First-principles data

| compound | symmetry | case | method | result | experiment |
|---|---|---|---|---|---|
| COTe | No. 160 | - | rVV10 | volume 26.2 Å³ per atom | - |
| MnRh2Al4 | No. 123 | using the MnRh2Cd4 cell parameters | PBEsol | Debye temperature from elastic wave velocities 328.5 K | - |
| ordered In0.5Ga0.5N | No. 156 | - | r²SCAN | computed minimum direct band gap 0.560 eV | In0.5Ga0.5N (alloy, wurtzite, P63mc): band gap 1.75 eV (film, 295 K, optical absorption) |
| La4NiO8 | No. 65 | - | r²SCAN | cell length a 5.304 angstrom; b-axis lattice constant 12.70 angstrom; c lattice constant 5.307 angstrom; crystal density 6.894 g/cm³; average nearest-neighbor distance 2.093 angstrom; shortest center-to-vertex distance in the Ni coordination polyhedron 1.828 angstrom | - |
| Hf2SnSSe5 | No. 156 | (0001) plane strained biaxially by +2% | HSE06+D3 | computed electronic band gap 1.29 eV | - |
| CSi4 | Imm2 | - | GFN1-xTB (tight binding) | computed electronic band gap 0.00 eV | Si0.8C0.2 (alloy, amorphous): band gap 2.0 eV (film, plasma-deposited from SiH4 and C2H4) |
| AuC2N3 | No. 63 | - | r²SCAN | volume 14.3 Å³ per atom | - |
| Co2Sn3 | No. 164 | - | MS2 | density of states within about 0.2 eV of the Fermi energy 0.470 states/eV per atom | - |